DFT results

GGA-PBEsol run on IrCo2 (Immm) (remark: doubtful) finished: V/N = 11.4 Å³ per atom
MACE-MPA-0 (machine-learned potential) run on orthorhombic lanthanum tantalate finished: V/N = 14.1 Å³ per atom; vs observed: volume = 13.70 Å³/atom (diffraction)